Computed values

RbO3Cl (R3m) | SevenNet-0 (machine-learned potential) | bulk modulus: 16 GPa
Ni-Cu-Ag compound NiCu2Ag (P4/mmm) | DFT (LDA) | bulk modulus: 185 GPa
Ag-Cu-Al compound AgCuAl2 (P3m1) | SevenNet-0 (machine-learned potential) | bulk modulus: 109 GPa
cubic BaSnO3 (Pm-3m), at 5 GPa | DFT (PBE) | bulk modulus: 162 GPa [expt.: BaSnO3 (cubic perovskite, Pm-3m): bulk modulus = 178 GPa (powder, high-pressure x-ray diffraction)]
GeSi3 (P-4m2), +3.6% (110) biaxial strain | DFT (PBEsol) | bulk modulus: 72 GPa
face-centered cubic Pb | PET-OMAD-S (machine-learned potential) | bulk modulus: 39 GPa [expt.: bulk modulus = 43 GPa (300 K)]
Ti-Mo-Cu compound TiMoCu2 (Pmmm) | DFT (PBEsol) | bulk modulus: 181 GPa
Ni-Ag-Ru compound NiAgRu2 (P4/mmm) | PET-OMat-S (machine-learned potential) | bulk modulus: 206 GPa
calcium lead sulfide CaPbS2 (P4/mmm) | DFT (PBE) | bulk modulus: 55 GPa
zinc-blende GaAs (F-43m) | DFT (PBEsol) | bulk modulus: 70 GPa [expt.: bulk modulus = 75 GPa (cubic)]
Heusler ScAu2In | PET-OMAD-S (machine-learned potential) | bulk modulus: 110 GPa
rock salt PbTe | DFT (LDA) | bulk modulus: 49 GPa [expt.: bulk modulus = 41 GPa (cubic, 293 K, polycrystal average from single-crystal data)]
lanthanum scandium oxide LaScO3 (P-6m2) | DFT (PBEsol) | bulk modulus: 116 GPa
NbHfCN (P4/mmm) | DFT (r2SCAN) | bulk modulus: 292 GPa
Nb-Mo compound NbMo3 (P4/mmm) | DFT (r2SCAN) | bulk modulus: 248 GPa
B4AsN3 (P-43m) | PET-OMAD-S (machine-learned potential) | bulk modulus: 264 GPa
magnesium oxide MgO, at 3 GPa | DFT (PBE) | bulk modulus: 165 GPa [expt.: MgO (Fm-3m) at ambient pressure: bulk modulus = 160.3 GPa (isothermal)]
strontium cadmium phosphide SrCd2P2 (C2/m) | DFT (PBEsol) | bulk modulus: 61 GPa
Pd (Fm-3m) | BLYP | bulk modulus: 134 GPa [expt.: bulk modulus = 184 GPa (fcc)]
cubic BaF2 (Fm-3m), at 8 GPa | DFT (PBEsol) | bulk modulus: 99 GPa [expt.: BaF2 (fluorite, Fm-3m) at ambient pressure: bulk modulus = 58.12 GPa (298 K, adiabatic, pulse superposition)]
rock-salt ScS (Fm-3m) | DFT (PBE) | bulk modulus: 101 GPa
CdPb3F8 (Pm-3m) | DFT (PBEsol) | bulk modulus: 84 GPa
zirconium hafnium carbide ZrHfC2 (P4/mmm) | DFT (PBEsol) | bulk modulus: 243 GPa
full-Heusler LiIrGa2, at 12 GPa | PET-OMAD-S (machine-learned potential) | bulk modulus: 185 GPa
wurtzite CdTe (P63mc) | DFT (PBEsol) | bulk modulus: 42 GPa [expt.: CdTe (zincblende, F-43m): bulk modulus = 42 GPa]
NiAs-type NiTe (P63/mmc) | DFT (r2SCAN) | bulk modulus: 106 GPa [expt.: bulk modulus = 103 GPa]
hafnium titanium nitride HfTiN2 (P-6m2) | PET-OMAD-S (machine-learned potential) | bulk modulus: 243 GPa
In2GaAs3 (I-4m2) | DFT (PBEsol) | bulk modulus: 59 GPa
GaAlN2 (R-3m), +1% biaxial strain in the (11-20) plane | DFT (PBEsol) | bulk modulus: 231 GPa
Ta-Cu-Ni-Al compound TaCuNiAl (P4mm) | DFT (r2SCAN) | bulk modulus: 182 GPa
Hf-Cu-Al compound Hf2CuAl (P4/mmm), same cell size and shape as Ti2CuAl | DFT (r2SCAN) | bulk modulus: 213 GPa
SiRuGe (P4/nmm) | DFT (r2SCAN) | bulk modulus: 164 GPa